Formula & Space group & System & Functional & Volume [Å³ per atom] & observed \\
\hline
BaV$_{3}$O$_{8}$ & P2$_{1}$/m & - & DFT (r2SCAN) & 13.4 & - \\
Li2Zn2Mo2O9 & P-3c1 & - & hybrid DFT (HSE06) & 10.8 & - \\
Zr$_{5}$CrSb$_{2}$ & I4/mcm & - & DFT (PBEsol) & 20.7 & - \\
MnCoP$_{2}$ & Pmc2$_{1}$ & - & DFT (r2SCAN) & 11.7 & - \\
Ca$_{2}$ZnS$_{3}$ & Cc & - & r2SCAN+rVV10 & 21.4 & - \\
LaGa$_{2}$ & P6/mmm & no spin & DFT (r2SCAN) & 23.9 & LaGa2 (P6/mmm): volume 23.71 Å³/atom (diffraction) \\
CeAgCd & P6$_{3}$/mmc & - & DFT (r2SCAN) & 23.6 & - \\
Na & Fm-3m & - & DFT (r2SCAN) & 37.8 & Na (Im-3m): volume 39.49 Å³/atom (293 K, diffraction) \\
ErRh3Zn2 & P-3m1 & - & DFT (r2SCAN) & 15.0 & - \\
D019 YAl$_{3}$ & - & - & DFT (r2SCAN) & 19.6 & - \\
Ba2MgUO6 & Fm-3m & - & DFT (r2SCAN) & 14.8 & - \\
Tm$_{2}$AlTe & Cmcm & - & DFT (r2SCAN) & 25.9 & - \\
Pb2MgWO6 & Fm-3m & - & DFT (r2SCAN) & 12.7 & Pb2MgWO6 (Pnma): volume 12.90 Å³/atom (diffraction) \\
Y$_{2}$MnSe$_{4}$ & Fd-3m & - & r2SCAN+U & 28.0 & - \\
HoZr$_{3}$Ir$_{2}$ & Fd-3m & - & DFT (r2SCAN) & 21.3 & - \\
Zr$_{26}$IrP$_{27}$ & Fm-3m & - & DFT (r2SCAN) & 18.4 & - \\